Simulation summary

compound & symmetry & system & functional & remark & result & experiment \\
\hline
C14 Os$_{2}$Y & - & - & HSE06+D3 & - & lattice parameter a 5.175 Å; length of lattice vector c 8.858 Å & a = 5.307, c = 8.79 Å (hexagonal Laves C14, MgZn2-type, 300 K, powder XRD) \\
galena (lead sulfide) & Fm$\bar{3}$m & - & DFT-HSE06 & - & incompressibility 58 GPa & bulk modulus = 52.9 GPa \\
thulium(III) sulfide & Ia$\bar{3}$ & - & DFT-PBEsol & - & volume per atom 23.7 Å3/atom & volume = 24.35 Å³/atom (diffraction) \\
copper metaborate CuB2O4 & - & on the r2SCAN structure & DFT-HSE06 & on the structure from r²SCAN, of the electrons alone, at long wavelengths & refraction index 1.77; refractive index anisotropy (Δn) 0.0235 & refractive index = 1.75 (at 589 nm), size of the birefringence = 0.0031 (at 800 nm, 293 K, static birefringence at the 1.55 eV probe energy) \\
AlV4S8 & F-43m & on the r2SCAN structure & HISS & - & computed band gap 0.00 eV & - \\
titanium dibromide & P$\bar{3}$m1 & - & rev-vdW-DF2 & - & E$_{f}$ -1.11 eV atom⁻¹ & formation enthalpy = -402 kJ/mol (298.15 K) \\
tetragonal thallium indium diselenide & - & - & HSEsol & - & elastic constant C$_{33}$ 85.2 GPa; elastic constant C$_{44}$ 13.0 GPa; elastic constant C$_{66}$ 12.4 GPa & C33 = 83.54 GPa (single crystal, ultrasonic pulse-echo overlap), C44 = 11.88 GPa (single crystal, ultrasonic pulse-echo overlap), C66 = 11.24 GPa (single crystal, ultrasonic pulse-echo overlap) \\
lanthanum calcium oxyborate & Cm & - & HSEsol & - & volume per atom 12.6 Å3/atom & volume = 13.01 Å³/atom (diffraction) \\
pyrite-type ruthenium dioxide & - & - & revPBE & - & volume per atom 9.8 Å3/atom & RuO2 (P42/mnm): volume = 10.45 Å³/atom (diffraction) \\
delta-dinickel silicide & - & - & BLYP & it relaxed far from the starting structure & incompressibility 156 GPa & bulk modulus = 147 GPa (Pbnm, third-order Birch-Murnaghan fit to 75 GPa, X-ray diffraction) \\
BaTe$_{4}$O$_{9}$ & C2/c & - & r²SCAN0 & - & computed direct gap E$_{g}$^dir 5.54 eV & - \\
VRu$_{2}$Ge & Fm$\bar{3}$m & - & rev-vdW-DF2 & - & volume per atom 13.5 Å3/atom & - \\
potassium metavanadate & Pbcm & - & revPBE & - & lattice parameter a 5.533 Å; cell parameter along the b axis 11.401 Å; length of lattice vector c 5.812 Å & a = 5.176, b = 10.794, c = 5.68 Å (diffraction, on the paper's own axes) \\
V$_{2}$ZnBa$_{2}$O$_{8}$ & P2$_{1}$/c & - & optB86b-vdW & - & volume per atom 15.1 Å3/atom & volume = 15.12 Å³/atom (diffraction) \\
layered perovskite distrontium ruthenate & I4/mmm & - & r²SCAN+D3 & - & shear modulus of a randomly oriented polycrystal 79.9 GPa; polycrystalline Young's modulus E 204 GPa; orientation-averaged Poisson's ratio 0.275; elastic constant C$_{11}$ 324 GPa; elastic constant C$_{12}$ 64.2 GPa; elastic constant C$_{13}$ 81.0 GPa & shear modulus = 66.79 GPa (single crystal, 295 K), C11 = 235 GPa (single crystal, 4 K, pulse-echo ultrasound), C12 = 128 GPa (single crystal, 4 K, pulse-echo ultrasound), C13 = 71 GPa (300 K, resonant ultrasound spectroscopy) \\
zeta-Fe2N-type divanadium carbide & - & - & MS2 & - & E$_{f}$ -0.50 eV atom⁻¹ & V2C (phase not stated): formation enthalpy = -147.28 kJ/mol, or -0.50881 eV/atom (298 K) \\